Calculated properties

crystal	symmetry	system	measured	method	volume [Å³/atom]
monoclinic zinc metavanadate	#5	-	volume 11.07 Å³/atom (diffraction)	PET-OMat-S (machine-learned potential)	14.6
trigonal MoTi2HfN4	#156	at 6 GPa	-	DFT-PBE	10.1
monoclinic SnPbSr2O6	#12	+1.5% biaxial strain in the (001) plane	-	optB88-vdW	15.1
trigonal Sn2ReS3Se3	#156	-	-	rev-vdW-DF2	22.8